Simulation summary

TmFe2Ni in P63/mmc by GGA-PBE -> unit-cell edge length a 4.967 Å, cell length c 16.56 Å
MgZn2O3 in I-4m2, -1.2% biaxial strain in the (001) plane by GGA-PBEsol -> unit-cell edge length a 3.199 Å, cell length c 13.76 Å, density ρ 4.790 g cm⁻³, average nearest-neighbor distance 1.966 Å, distance from zinc to the closest atom in its first coordination shell 1.969 Å, distance from Zn to its farthest first-shell neighbor 1.972 Å
Hf2TiN3 in Immm, no. 71 by GGA-PBEsol -> unit-cell edge length a 3.125 Å, cell length b 4.412 Å, cell length c 9.353 Å, density ρ 11.51 g cm⁻³, average nearest-neighbor distance 2.193 Å, distance from titanium to the closest atom in its first coordination shell 2.194 Å
ordered PbS0.5Se0.5 in R-3m, no. 166, biaxially strained by +1% in the (0001) plane by GGA-PBEsol -> unit-cell edge length a 4.287 Å, cell length c 20.56 Å, density ρ 8.000 g cm⁻³, average nearest-neighbor distance 2.991 Å, distance from sulfur to the closest atom in its first coordination shell 2.972 Å, distance from S to its farthest first-shell neighbor 2.972 Å
vysotskite (palladium monosulfide) by GGA-PBE -> unit-cell edge length a 6.508 Å, cell length c 6.666 Å, density ρ 6.515 g cm⁻³, average nearest-neighbor distance 2.347 Å, shortest interatomic distance involving Pd 2.336 Å [measured: a = 6.429, c = 6.611 Å (tetragonal, single crystal, X-ray diffraction), density 6.7 g/cm³ (tetragonal, 298 K)]
NaNbS2 in P6_3/mmc, no. 194, biaxially strained by +3% in the (11-20) plane by GGA-PBEsol -> unit-cell edge length a 3.440 Å, cell length c 14.61 Å, density ρ 4.083 g cm⁻³, average nearest-neighbor distance 2.587 Å, distance from niobium to the closest atom in its first coordination shell 2.491 Å, distance from Nb to its farthest first-shell neighbor 2.523 Å [measured: unstrained NaNbS2 (P63/mmc): a = 3.366, c = 14.52 Å (diffraction)]
MgNiO2 in C2/m, -0.75% biaxial strain in the (001) plane by GGA-PBE (remark: doubtful) -> unit-cell edge length a 15.38 Å, cell length b 2.971 Å, cell length c 5.165 Å, density ρ 5.134 g cm⁻³, average nearest-neighbor distance 2.092 Å, distance from magnesium to the closest atom in its first coordination shell 2.090 Å
InBN2 in R32, at 8 GPa by rev-vdW-DF2 -> unit-cell edge length a 5.077 Å, cell length c 18.52 Å, density ρ 5.554 g cm⁻³, average nearest-neighbor distance 1.615 Å, distance from nitrogen to the closest atom in its first coordination shell 1.408 Å, distance from N to its farthest first-shell neighbor 1.531 Å
La2TiGaO6 in P4/mmm, no. 123, under an applied pressure of 5 GPa by GGA-PBEsol -> unit-cell edge length a 3.856 Å, cell length c 7.728 Å, density ρ 7.101 g cm⁻³, average nearest-neighbor distance 2.079 Å
GeSb2Te4 in R-3m, -1.2% biaxial strain in the (0001) plane by GGA-PBEsol -> unit-cell edge length a 4.194 Å, cell length c 39.36 Å, density ρ 6.868 g cm⁻³, average nearest-neighbor distance 2.970 Å, distance from antimony to the closest atom in its first coordination shell 3.010 Å, distance from Sb to its farthest first-shell neighbor 3.129 Å [measured: unstrained GeSb2Te4 (stable, layered, R-3m): a = 4.24, c = 41.125 Å, density 6.467 g/cm³ (calculated from lattice parameters)]
LaYCuS4 in I4mm, no. 107, under an applied pressure of 15 GPa by GGA-PBEsol -> unit-cell edge length a 4.040 Å, cell length c 14.89 Å, density ρ 5.734 g cm⁻³, average nearest-neighbor distance 2.406 Å, distance from copper to the closest atom in its first coordination shell 2.181 Å, distance from Cu to its farthest first-shell neighbor 2.183 Å
YPbPI2 in P-6m2, no. 187, under an applied pressure of 6 GPa by PBE+D3(BJ) -> unit-cell edge length a 4.291 Å, cell length c 10.61 Å, density ρ 5.699 g cm⁻³, average nearest-neighbor distance 2.923 Å, distance from yttrium to the closest atom in its first coordination shell 2.478 Å, distance from Y to its farthest first-shell neighbor 2.478 Å
Bi2Te3-type indium sesquitelluride by PBE+D3(BJ) -> unit-cell edge length a 4.286 Å, cell length c 28.27 Å, density ρ 6.785 g cm⁻³, average nearest-neighbor distance 2.951 Å, distance from tellurium to the closest atom in its first coordination shell 2.907 Å, distance from Te to its farthest first-shell neighbor 3.130 Å [measured: a = 4.27, c = 29.65 Å (tetradymite type, high-pressure phase); In2Te3 (α, sphalerite, F-43m): density 5.79 g/cm³]
NaMgBO3 in C2/c, no. 15 by GGA-PBE -> unit-cell edge length a 5.057 Å, cell length b 8.878 Å, cell length c 5.580 Å, density ρ 2.850 g cm⁻³, average nearest-neighbor distance 1.696 Å, angle β between the conventional lattice vectors a and c 99.31 deg [measured: a = 5.013, b = 8.801, c = 5.528 Å (295 K, powder X-ray diffraction, on the paper's own axes)]
MoAl12 in Im-3, no. 204, -2% strain applied along the [111] axis by GGA-PBEsol -> unit-cell edge length a 7.515 Å, density ρ 3.287 g cm⁻³, average nearest-neighbor distance 2.707 Å, distance from aluminum to the closest atom in its first coordination shell 2.693 Å, distance from Al to its farthest first-shell neighbor 2.903 Å, average Poisson strain 0.561 % [measured: unstrained MoAl12 (Im-3): density 3.28 g/cm³ (pycnometric); unstrained MoAl12 (body-centred cubic, Im-3): a = 7.575 Å]
Zr2Nb3CN4 in Immm, no. 71, biaxially strained by -1% in the (001) plane by GGA-PBE -> unit-cell edge length a 3.158 Å, cell length b 4.435 Å, cell length c 16.18 Å, density ρ 7.753 g cm⁻³, average nearest-neighbor distance 2.210 Å, distance from zirconium to the closest atom in its first coordination shell 2.218 Å
ordered InTe0.25Se0.375S0.375 in P3m1, no. 156 by PBE+D3(BJ) -> unit-cell edge length a 4.052 Å, cell length c 33.39 Å, density ρ 5.269 g cm⁻³, average nearest-neighbor distance 2.664 Å, distance from selenium to the closest atom in its first coordination shell 2.664 Å, distance from Se to its farthest first-shell neighbor 2.669 Å
zinc silicon nitride in P3m1, no. 156, under an applied pressure of 3 GPa by GGA-PBE -> unit-cell edge length a 3.058 Å, cell length c 5.238 Å, density ρ 4.756 g cm⁻³, average nearest-neighbor distance 1.788 Å, distance from nitrogen to the closest atom in its first coordination shell 1.659 Å, distance from N to its farthest first-shell neighbor 2.095 Å
sodium metaniobate in Pm-3m, no. 221 by GGA-PBEsol -> unit-cell edge length a 3.936 Å, density ρ 4.462 g cm⁻³, average nearest-neighbor distance 2.131 Å, shortest interatomic distance involving Nb 1.968 Å [measured: a = 3.949 Å (cubic perovskite); NaNbO3 (lueshite, Pbcm): density 4.575 g/cm³ (X-ray density)]
MgMn3F8 in Immm by GGA-PBE -> unit-cell edge length a 6.534 Å, cell length b 6.895 Å, cell length c 6.898 Å, density ρ 3.645 g cm⁻³, average nearest-neighbor distance 2.062 Å
BiSbSeTe2 in P2_1/m, no. 11 by PBE+D3(BJ) -> unit-cell edge length a 7.346 Å, cell length b 4.237 Å, cell length c 10.13 Å, density ρ 7.214 g cm⁻³, average nearest-neighbor distance 2.985 Å, angle β between the conventional lattice vectors a and c 103.9 deg
NiSn in Pnma, no. 62, -1.5% strain applied along the [001] axis by GGA-PBEsol -> unit-cell edge length a 5.924 Å, cell length b 3.815 Å, cell length c 5.699 Å, density ρ 9.148 g cm⁻³, average nearest-neighbor distance 2.529 Å, distance from tin to the closest atom in its first coordination shell 2.529 Å
SnSe, sheet by GGA-PBEsol -> unit-cell edge length a 4.228 Å, cell length b 4.244 Å, average nearest-neighbor distance 2.685 Å, thickness excluding van der Waals radii 2.708 Å, distance from tin to the closest atom in its first coordination shell 2.685 Å, distance from Sn to its farthest first-shell neighbor 3.068 Å
Mg4ZrN4 in P-43m, no. 215 by GGA-PBEsol -> unit-cell edge length a 4.906 Å, density ρ 3.438 g cm⁻³, average nearest-neighbor distance 2.105 Å